DFT results

Ag2CdTl [Pmm2], -2% uniaxial strain along [100]
functional: PBE
average DOS within approximately ±0.2 eV of the Fermi level: 0.314 states/eV per atom
uniaxial stress (tension positive): -1.166 GPa

Co6TiSiGe5 [P6mm], +1.5% uniaxial strain along [0001], other dimensions held
functional: LDA
net magnetization: 0.0 Bohr magnetons per atom

CdZnBr2I2 [Pmm2]
functional: GW (G0W0 from LDA)
calculated band gap: 3.4 eV

HgBe3S2Se2 [Pmm2]
functional: LDA
V/N: 17 Å^3/atom

ZrTiSi4 [F222], -0.8% biaxial strain in the (010) plane
functional: PBE
V/N: 15 Å^3/atom

sodium hexafluoroscandate [Fm-3m], on the lattice of Na3AlF6
functional: r2SCAN
remark: doubtful: a control may not isolate what it is meant to, or may not be quite as described
electron effective mass: 0.59 mₑ

alpha-diplatinum silicide
functional: r2SCAN
average DOS within approximately ±0.2 eV of the Fermi level: 0.235 states/eV per atom
average vF: 11.17 10⁵ m/s

FeF2 [P42/mnm]
functional: PBE+U
V/N: 13 Å^3/atom
experimental value: volume 12.16 Å³/atom (diffraction)

GeCO4 [P21]
functional: PBEsol
hole conductivity effective mass (directional harmonic mean): 4.118 mₑ

LiV8Ag3 [P4/mmm]
functional: PBE
largest local magnetic moment (spin contribution): 0.000 μB

GeTe [F-43m]
functional: r2SCAN+rVV10
remark: doubtful: it includes the strain energy of another functional's geometry
energy difference ΔE vs. the rock salt (B1) structure: 333.6 meV/atom

Ca2SiO4 [P-3m1]
functional: r2SCAN
V/N: 13 Å^3/atom
experimental value: Ca2SiO4 (P21/c): volume 12.24 Å³/atom (diffraction)

CdHgAsI [P3m1]
functional: PBE+D3(BJ)
formation energy from the elements: -0.2 eV atom⁻¹

Cd4SiS6 [Cc], +4.5% shear strain between [010] and [001]
functional: GLLB-SC
calculated Eg (direct): 2.918 eV
experimental value: unstrained Cd4SiS6 (monoclinic, Cc): band gap 2.75 eV

FeCr2Se4 [Fd-3m]
functional: PBEsol
V/N: 19 Å^3/atom

HfPb [Pm-3m]
functional: r2SCAN+rVV10
average DOS within approximately ±0.2 eV of the Fermi level: 1.081 states/eV per atom

C14 Fe2Ta, on the lattice of Fe2W
functional: PBE
remark: doubtful
net magnetization: 0.2 Bohr magnetons per atom

CsLiTa2O6 [R3m]
functional: PBEsol
crystal density: 7.494 g cm⁻³
mean NN distance: 2.026 Å
lattice parameter a: 5.683 Å
lattice parameter c: 14.21 Å
mean Cs-site bond distance (CN = 12): 2.864 Å

MoCr2Ge6 [C222]
functional: PBE
remark: doubtful: the gap is so narrow that the bands may be crossed or inverted
calculated band gap: 0.0 eV

polar orthorhombic hafnium oxide [Pca21]
functional: PET-OMat-S (machine-learned potential)
frequency of the lowest Γ-point optical mode (negative values denote imaginary frequencies): 117.1 1/cm

tetragonal molybdenum dioxide
functional: PW91
largest local magnetic moment (spin contribution): 1.697 μB

manganese phosphorus triselenide [C2/m]
functional: r2SCAN
largest local magnetic moment (spin contribution): 4.346 μB
experimental value: MnPSe3 (R-3): ordered moment 4.67 μB (for Mn, give or take 0.15, at 15 K, by neutron total scattering, on a powder)

Mo2S3Se, sheet, +0.5% biaxial strain in its plane
functional: PBE
remark: doubtful
electron affinity: 4.5 eV

Sn2Ge2SeS2Te [P1]
functional: WC
hole conductivity effective mass (directional harmonic mean): 0.728 mₑ